DFT results

## Zn₅Fe₅GaGeS₁₆ (P1)
DFT (r2SCAN) results
volume: 20.9 Å³ per atom

## VOSe (C2/m)
r2SCAN+rVV10 results
volume: 16.2 Å³ per atom

## Mg₃Ti₅N₄ (P6₃/mmc)
DFT (r2SCAN) results
volume: 13.0 Å³ per atom

## Mg₂Fe₂Se₅ (P2/c)
r2SCAN+rVV10 results
volume: 22.4 Å³ per atom

## Y₂Mg₃P₄ (P6̄m2)
r2SCAN+rVV10 results
volume: 21.0 Å³ per atom

## NiAs-type CoSe (P63/mmc)
DFT (r2SCAN) results
volume: 15.6 Å³ per atom
experimental value: volume 15.12 Å³/atom (diffraction)

## NaLuZnWO6 (P21)
r2SCANh results
volume: 11.2 Å³ per atom

## VPd₂ (Pnma)
DFT (r2SCAN) results
volume: 14.6 Å³ per atom
experimental value: VPd2 (Immm): volume 14.18 Å³/atom (diffraction)

## BaB5O7N (Pna21)
DFT (r2SCAN) results
volume: 8.3 Å³ per atom

## Mg₄Si₂O₇(OH)₂·H₂O (Imm2)
r2SCAN+rVV10 results
volume: 11.4 Å³ per atom

## Sr₂NbN₃ (C2/c), spin-unpolarized
DFT (r2SCAN) results
volume: 17.7 Å³ per atom

## Ba₄Ta₂O₉ (Pnma), spin-unpolarized
DFT (r2SCAN) results
volume: 16.4 Å³ per atom
experimental value: Ba4Ta2O9 (P63/m): volume 17.83 Å³/atom (diffraction)